Calculated properties

| compound | symmetry | case | functional | remark | result | observed |
|---|---|---|---|---|---|---|
| WTiMoS6 | P3m1 | arsenic substituting for sulfur (AsS) (site 5 of 6), 16.7% As | GFN1-xTB (tight binding) | - | density of electronic states g(E) within roughly 0.4 eV on either side of the Fermi level 0.751 states/eV per atom | - |
| hexagonal GeO2(0001) | - | 11.4 Å film | MACE-MPA-0+D3(BJ) (machine-learned potential) | - | surface energy per unit area 0.8 J m⁻² | - |
| A15 Nb3Au | - | - | DFT (PBE) | - | compression modulus 184 GPa | - |
| CdScInO4(11-20) | R3m | 5.2 Å film | DFT (PBE) | - | valence band maximum below the vacuum level 5.4 eV | - |
| Nb3Mo4 | C2/m | - | PBE+rVV10L | doubtful: it includes the strain energy of another functional's geometry | enthalpy of formation -0.1 eV atom⁻¹ | - |
| SiGe5N8 | Pm | neutral nitrogen-site vacancy (VN) (site 1 of 8), 28-atom cell | r2SCAN meta-GGA | - | total magnetization of the cell 1 μ_B; largest atomic spin magnetic moment 0.197 μ_B | - |
| SiGe(11-20) | P-6m2 | 11.7 Å film, hydrogen-capped | r2SCAN meta-GGA | - | computed lowest direct band-gap energy E_dir 1.825 eV | - |
| Sn4AsP3 | Pm-3m | - | SevenNet-0 (machine-learned potential) | - | transverse acoustic velocity vT in polycrystalline form 2.473 km/s; elastic Debye temperature θD 290.5 K | - |
| CdAl2Te4 | I4_1/amd | silver substituting for cadmium (AgCd), 1 in 4 | r2SCAN meta-GGA | - | substitution energy E_sub 1.2 eV | - |
| Sc2AlN3(001) | Immm | 18.3 Å film | WC | doubtful: it includes the strain energy of another functional's geometry | surface energy per unit area 2.8 J m⁻² | - |
| VCoSi | F-43m | - | r2SCAN meta-GGA | - | atomic volume 13 Å³ per atom | VCoSi (Pnma): volume = 12.23 Å³/atom (293 K, diffraction) |
| Mg6CrZnO8 | P4/mmm | P substituting for O (next to 4 Mg and 2 Zn), 1 in 16 | DFT-LDA | - | density of electronic states g(E) within roughly 0.4 eV on either side of the Fermi level 0.045 states/eV per atom; spin polarisation in the vicinity of the Fermi level 84.52 %; total magnetization of the cell 7.001 μ_B; largest atomic spin magnetic moment 3.171 μ_B | - |
| CsRb3Br2I2 | I4mm | - | revPBE | - | atomic volume 47 Å³ per atom | - |
| Ge3Sn | Cm | - | DFT (PBEsol) | - | atomic volume 26 Å³ per atom | - |
| B6P | R-3m | - | SCAN | - | computed largest spacing between adjacent energy levels near the Fermi level 2.687 eV; computed electronic gap between occupied and empty levels 2.687 eV | band gap = 3.3 eV (boron carbide type, 300 K, indirect, E perpendicular to c, optical absorption) |
| InGaS2 | - | free-standing 2D crystal | r2SCAN+D4 | doubtful | E_vac − E_CBM 4.4 eV | - |
| WC-type ZrS(11-20) | - | 5.2 Å film | DFT (PBE) | - | surface energy per unit area 1.5 J m⁻² | - |
| Zn2SeTe | R3m | - | PBE0@PBE | - | computed largest spacing between adjacent energy levels near the Fermi level 2.254 eV; computed electronic gap between occupied and empty levels 2.254 eV | ZnSe0.5Te0.5 (alloy, F-43m): band gap = 2.12 eV |
| AlAs | - | film with its surfaces parallel to the (001) planes, about 8 Å thick, with In for the outermost Al | optB88-vdW | - | workfunction 4.5 eV | - |
| TaNb2N3 | Pmn2_1 | - | AM05 | - | density of electronic states g(E) within roughly 0.4 eV on either side of the Fermi level 0.107 states/eV per atom | - |
| WMo2S3Se3 | Cm | free-standing 2D crystal, 1 layer | DFT (PBEsol) | - | computed lowest direct band-gap energy E_dir 1.647 eV | - |
| Sn2SSe | Pmn2_1 | neutral sulfur antisite on the selenium site (SSe), 32-atom cell | rVV10 | - | mean radial displacement of the defect's first coordination shell (positive outward) -0.089 angstrom; max. displacement of host atoms 0.095 angstrom | - |
| TiNb2CN2 | I4mm | neutral titanium-site vacancy (VTi), 30-atom cell | DFT (PBE) | - | mean radial displacement of the defect's first coordination shell (positive outward) 0.088 angstrom; max. displacement of host atoms 0.123 angstrom | - |
| ZrMoN2 | P-6m2 | (11-20) surface, 7.5 Å film | PET-MAD-S 1.6 (machine-learned potential) | - | surface energy per unit area 1.8 J m⁻² | - |